Simulation summary

rigid-ion Morse (force field) run on Ba2O6TiZr (No. 99), uniaxial [100] strain of +2% (remark: doubtful) finished: volume = 13.9 Å³/atom
PET-OMat-S+D3(BJ) (machine-learned potential) run on Au2S4W (No. 111), uniaxial [110] strain of +1.5% finished: volume = 24.3 Å³/atom
PET-OMat-S (machine-learned potential) run on Au3Cu3Sn2 (No. 38) finished: volume = 17.5 Å³/atom
MACE-MPA-0+D3(BJ) (machine-learned potential) run on TiNbI8 (C2) finished: volume = 36.6 Å³/atom
PBE+U run on CsGdHgSe3 (No. 63) finished: volume = 33.4 Å³/atom; vs experiment: volume = 30.58 Å³/atom (153 K, diffraction)
DFT-PBEsol run on Fe2PdPt (No. 25), FM finished: volume = 13.3 Å³/atom
DFT (LDA) run on Ga2SeTe2 (No. 166) finished: volume = 24.1 Å³/atom
PBE+D3(BJ) run on Ga4Se3Te (No. 156), uniaxial [1-100] strain of +0.75% finished: volume = 26.0 Å³/atom
DFT (LDA) run on AlGaIn2O6 (No. 8), +2% (001) biaxial strain finished: volume = 11.6 Å³/atom
DFT-PBE run on BInP2 (No. 160), -1% (0001) biaxial strain finished: volume = 18.2 Å³/atom
DFT-PBEsol run on PtSi5C5Sn (P3m1), +2.4% uniaxial strain along [1-100] finished: volume = 12.5 Å³/atom
PET-OMat-S (machine-learned potential) run on ScSi2Sn2Sr (No. 38) finished: volume = 23.8 Å³/atom